Computed values

BiTiS2 in R-3m; DFT-r2SCAN; spectral bandwidth of optical hyperbolicity 0.00 eV; C* value in CIELAB colour space 2; lightness L* 72; CIELAB red–green component -2; CIELAB yellow-blue coordinate b* 0.00; minimum plasma frequency over polarization directions 4.10 eV
LuSBr in No. 59; HSE06+D3; calculated energy gap 3.75 eV
cadmium indium gallium sulfide CdInGaS4 in No. 160; a calculation of effective masses (r²SCAN on HSE06+D3's structure, without spin-orbit coupling); mean hole effective mass m_h* 1.90 mₑ; electron effective mass for density of states calculations 0.20 mₑ; m*_e along the lightest axis 0.18 mₑ; heaviest principal electron mass 0.29 mₑ; splitting between the lowest and next conduction bands at the conduction band minimum 1.00 eV; hole density-of-states effective mass 9.29 mₑ
TlPb2SbS4 in No. 8; DFT-r2SCAN; average electron effective mass 0.40 mₑ
Cd6As in P4/mmm; r²SCAN+rVV10; spectral bandwidth of optical hyperbolicity 0.00 eV; C* value in CIELAB colour space 1; lightness L* 88; CIELAB red–green component -1; CIELAB yellow-blue coordinate b* 0.00; minimum plasma frequency over polarization directions 6.69 eV
barium platinum boride BaPt2B in No. 127, wavelength: 633, thickness: 10; PBEsol, for the best-conducting or the mean polarisation; lowest plasmon resonance energy (max-conductivity or avg. polarization) 0.91 eV
iron nickel platinum germanide FeNiPtGe in No. 47; DFT-r2SCAN; density ρ 12.18 g/cm^3; atomization energy per atom 4.92 eV per atom; density of states at the Fermi level 0.379 per eV per atom
ZrGeTe3Se in P21/m; r²SCAN+rVV10; mean atomic volume 29.2 Å³/atom
Hf2NH in No. 156; DFT-r2SCAN; calculated energy gap 0.00 eV
(HBr)(HI)2 in No. 36; r²SCAN+rVV10; V_zz(I) 86.04 10²¹ V/m²; EFG asymmetry parameter η at I 0.23; highest ¹²⁷I NQR frequency 424.8 MHz
Cs3AsO4 in No. 121; DFT-r2SCAN; net magnetization 0.00 Bohr magnetons per atom
YCl3 in R-3c; r²SCAN+rVV10; heat of formation -2.68 eV per atom; vs experiment: YCl3 (C2/m): formation enthalpy -982 kJ/mol (298 K)
CuGe2P2 in No. 1; DFT-r2SCAN; density ρ 4.69 g/cm^3; atomization energy per atom 3.75 eV per atom; density of states at the Fermi level 0.152 per eV per atom
holmium titanium tantalum oxide HoTiTaO6 in No. 33, (210) surface; DFT-r2SCAN (remark: 4f levels left out); E_vac − E_VBM 6.21 eV
Rb2LiTeBr in No. 129; DFT-r2SCAN; calculated E_g^dir 2.43 eV
manganese gallium selenide MnGa2Se4 in No. 82; r²SCAN+rVV10; heat of formation -0.77 eV per atom
Y3C3SCl in C2/m; r²SCAN+rVV10; current spin polarisation (positive for majority spin) 0.0 %; root-mean-square Fermi speed ⟨v_F²⟩^(1/2) 6.71 10⁵ m/s; lowest plasma frequency ω_p along any direction 0.28 eV; ρλ figure of merit 23.4 10⁻¹⁶ Ω m²; resistivity × electron MFP, best axis 11.8 10⁻¹⁶ Ω m²; maximum directional plasma frequency ω_p,max 5.53 eV
magnesium tantalum cadmium carbide Mg6Ta2CdC in No. 164, wavelength: 532, thickness: 10; PBEsol, for the best-conducting or the mean polarisation; lowest plasmon resonance energy (max-conductivity or avg. polarization) 13.03 eV
orthorhombic perovskite CaZrO3; DFT-PBEsol; density ρ 4.68 g/cm^3; vs experiment: density 4.621 g/cm³ (perovskite type, X-ray cell volume)
ordered Ta0.5Nb0.5O2Cl in No. 6; DFT-r2SCAN; average electron effective mass 0.73 mₑ
mercury fluoride HgF2 in No. 129; r²SCAN+D4; density ρ 9.89 g/cm^3
β-Ga2Se3 in No. 9; optB86b-vdW; calculated E_g^dir 0.97 eV; vs experiment: band gap 1.98 eV (β, 300 K, electrical)
potassium samarium telluride KSmTe2 in No. 166, carriers: both; PBEsol, with HSE06's band energies; electron mobility μ_e along the most favorable axis, from full electron–phonon matrix elements 54 cm²/Vs; ab-plane electron mobility μ_e for tetragonal, trigonal or hexagonal symmetry 54 cm²/Vs; electron mobility along the c axis of a tetragonal, trigonal or hexagonal crystal 48 cm²/Vs; n-type weighted mobility μ_n(m_d*/m_0)^(3/2) 74 cm²/Vs; electron momentum relaxation time 15 fs; n-type Seebeck coefficient magnitude predicted by that model for 10¹⁸ carriers/cm³ 500 μV/K
BaIn4I6 in I4/mmm; r²SCAN+rVV10; mean atomic volume 39.6 Å³/atom
cesium gold oxide CsAuO in No. 139; r²SCAN+rVV10; mean atomic volume 26.0 Å³/atom; vs experiment: volume 26.54 Å³/atom (diffraction)
silver bismuth telluride AgBi5Te8 in No. 12; DFT-HSE06; calculated E_g^dir 0.41 eV
intermetallic HfTiSn in No. 194; DFT-r2SCAN; root-mean-square Fermi speed ⟨v_F²⟩^(1/2) 3.11 10⁵ m/s
CaCl2-type PtO2, temperature: 300; Boltzmann equation in r²SCAN; average lattice thermal conductivity at room temperature (r2SCAN) 124.5 W/m-K; smallest principal value of the lattice thermal conductivity tensor at room temperature from the Boltzmann transport equation with r²SCAN 88.53 W/m-K; κ_L anisotropy (max/min) at room temperature from the r²SCAN phonon BTE 2.17; mean phonon Γ/ω at room temperature (r2SCAN BTE) 0.3 %; r2SCAN BTE coherent share of κ_lat at room temperature 0.0 %
LiSbSBr2 in No. 63; r²SCAN+rVV10; calculated energy gap 1.82 eV
rubidium sulfide Rb2S5 in No. 5; r²SCAN+rVV10; calculated energy gap 1.72 eV
Li2SrGeS4 in No. 121; r²SCAN+rVV10; density ρ 3.03 g/cm^3; E_compound − E_competing phases -42 meV/atom; atomization energy per atom 4.14 eV per atom; vs experiment: density 3.027 g/cm³ (tetragonal, calculated from X-ray cell)
YZnCCl in No. 164; HSE06+D3; calculated E_g^dir 2.91 eV; density ρ 4.97 g/cm^3; E_compound − E_competing phases 160 meV/atom